Experiment gives CrLiO2 (R-3m) a volume of 8.76 Å³/atom (diffraction).
Task: estimate the DFT-r2SCAN result for CrLiO2 in I41/amd.
Answer: volume 8.4 Å³ per atom